Calculations on C<sub>20</sub>H<sub>14</sub>N<sub>2</sub>O<sub>8</sub> in P-1 with rVV10 yield a lowest zone-centre optic mode frequency (negative when imaginary) of 41.37 cm^-1.

Calculations on hcp elemental magnesium (biaxial ε<sub>∥</sub> = +1%, (0001) plane) with PET-OMat-S (machine-learned potential) (remark: without LO-TO splitting) yield a top zone-centre optical mode of 246 cm^-1. In the lab, unstrained Mg (hcp, P63/mmc) shows a highest zone-centre phonon of 7.23 THz (290 K, Γ3+ mode, from force-constant fit to measured phonon data).

Calculations on BaAl<sub>2</sub>SnO<sub>6</sub> in P4/mmm with SCAN yield a density of states N(E) averaged over approximately E<sub>F</sub> ± 0.2 eV of 0.140 states/eV per atom.

With DFT-HSE06, we obtain for NpAsTe in P4/nmm (under uniaxial strain of +2% in the [001] direction) a density of states N(E) averaged over approximately E<sub>F</sub> ± 0.2 eV of 0.661 states/eV per atom, a spin polarization P close to the Fermi level of 79.29 % and a maximum local spin moment of 3.348 Bohr magnetons.

With GAM, we obtain for Zn<sub>2</sub>SbTi<sub>3</sub>O<sub>8</sub> in R-3m (biaxial ε<sub>∥</sub> = +2%, (10-10) plane) a density of states N(E) averaged over approximately E<sub>F</sub> ± 0.4 eV of 0.388 states/eV per atom.

Calculations on MgLi2SiS4 in Aem2 with DFT-r2SCAN (remark: doubtful: the gap is so narrow that the bands may be inverted) yield a hole effective mass (harmonic mean over directions) of 1.108 m₀.

Calculations on lanthanum zirconium oxide pyrochlore ((001) biaxial strain, ε<sub>∥</sub> = +2%, ε<sub>⊥</sub> = 0) with DFT-r2SCAN (remark: doubtful) yield a CBM effective mass of 1.08 m₀.

With SOGGA, we obtain for Sr3Cu2Zn2Sb4 in P-3m1 a lowest zone-centre optic mode frequency (negative when imaginary) of 19.73 cm^-1.

With MS-B86bl, we obtain for TaTiNb<sub>5</sub>Pd in Immm a calculated E<sub>gap</sub> of 0.00 eV.

Calculations on BeHgGe<sub>2</sub>P<sub>4</sub> in Aem2 with DFT-PBEsol yield a hole effective mass (harmonic mean over directions) of 0.189 m₀ and a configurational energy (I-4 ordering taken as zero) of 24.85 meV per atom.

With DFT-HSE06, we obtain for Hf<sub>2</sub>FeSi in Amm2 (remark: doubtful: the cells may be in different spin or electronic states, so their differences needn't come from the stated change) a relative energy E<sub>rel</sub> (reference: Cmcm structure) of 204.6 meV per atom.

With rSCAN, we obtain for Ca<sub>2</sub>PH in P4/nmm (remark: doubtful: it includes the strain energy of another functional's geometry) a ΔH<sub>f</sub> of -1.07 eV/atom.

Calculations on HgZn<sub>5</sub>S<sub>5</sub>Se in P3m1 with DFT (LDA) yield a hole effective mass (harmonic mean over directions) of 0.423 m₀, an arithmetic mean of the Voigt and Reuss shear moduli of 30.27 GPa, a Young's modulus E in the Hill approximation of 80.45 GPa, an elastic stiffness coefficient c<sub>11</sub> of 117.0 GPa and an elastic stiffness coefficient c<sub>12</sub> of 59.18 GPa.

Calculations on Sc<sub>4</sub>Ag<sub>2</sub>AuAl in R-3m with SevenNet-0 (machine-learned potential) yield a compression modulus of 79 GPa.

With DFT-r2SCAN, we obtain for pseudobrookite-type magnesium dititanate (biaxial ε<sub>∥</sub> = -1.6%, (010) plane) a volume per atom of 11.2 Å³/atom. In the lab, unstrained MgTi2O5 (Cmcm) shows a volume of 11.37 Å³/atom (diffraction).

With r2SCAN+D3(BJ), we obtain for ordered GaP<sub>0.5</sub>As<sub>0.5</sub> in P4/mmm a density of states N(E) averaged over approximately E<sub>F</sub> ± 0.2 eV of 0.467 states/eV per atom and a mean carrier speed at the Fermi energy of 7.522 10⁵ m/s.

With DFT-PBEsol, we obtain for TaCoNiGa in F-43m a ΔH<sub>f</sub> of -0.35 eV/atom.

With SG4, we obtain for Li4Cu5 in I4/mmm a volume per atom of 12.2 Å³/atom.

With PBEsol+U, we obtain for GdLa<sub>3</sub>O in P4/mmm a net spin moment of 0.00 μB/atom.

Calculations on NbAl6 in C2/m (+1.6% uniaxial strain along [001]) with DFT-PBEsol yield a calculated E<sub>gap</sub> of 0.00 eV.

Calculations on Ni<sub>2</sub>AuCuSn<sub>4</sub> in P-3m1 with DFT-HSE06 yield a volume per atom of 18.6 Å³/atom.

With DFT-PBEsol, we obtain for Lu<sub>2</sub>NBi in P4/nmm (external pressure of 8 GPa) a volume per atom of 19.5 Å³/atom.

With MACE-MPA-0 (machine-learned potential), we obtain for MgTiO3 in R-3 (R-3 order with 62% unlike pairs) a ΔH<sub>f</sub> of -3.02 eV/atom. Experiment gives MgTiO3 (geikielite, rhombohedral, R-3) a formation enthalpy of -1573 kJ/mol (298 K).

Calculations on Ga<sub>2</sub>AlNAs<sub>2</sub> in P3m1 with DFT-HSE06 (remark: doubtful: it includes the strain energy of another functional's geometry) yield a ΔH<sub>f</sub> of -0.27 eV/atom.

Calculations on K<sub>2</sub>Ca<sub>2</sub>SbBi in P4mm with CAM-B3LYP yield a calculated lowest direct band-gap energy E<sub>dir</sub> of 4.318 eV.

With rSCAN, we obtain for CuAl<sub>2</sub>PSe<sub>2</sub> in I-4m2 (remark: doubtful: it includes the strain energy of another functional's geometry) a ΔH<sub>f</sub> of -0.76 eV/atom.

Calculations on NbAs (niobium monoarsenide) in I4<sub>1</sub>md (under uniaxial strain of -2.25% in the [110] direction) with DFT-r2SCAN yield an average lateral strain of 0.581 %.

Calculations on MnFe<sub>2</sub>Co<sub>2</sub> in Fmm2 with MEAM (force field) yield a lowest zone-centre optic mode frequency (negative when imaginary) of 45.38 cm^-1.

With DFT-r2SCAN, we obtain for ZrTa<sub>5</sub>B<sub>6</sub> in C2/m (biaxial ε<sub>∥</sub> = -1%, (001) plane) a calculated E<sub>gap</sub> of 0.00 eV.

Calculations on SrVF<sub>6</sub> in R-3m with DFT-r2SCAN yield a net spin moment of 0.12 μB/atom.

With PET-OMat-S (machine-learned potential), we obtain for CuGe<sub>2</sub>As<sub>3</sub> in Imm2 (remark: without LO-TO splitting) a top zone-centre optical mode of 258 cm^-1.

With DFT-HSE06, we obtain for HfWN<sub>2</sub> in P-6 (biaxial ε<sub>∥</sub> = +1.6%, (10-10) plane) a density of states N(E) averaged over approximately E<sub>F</sub> ± 0.4 eV of 0.116 states/eV per atom.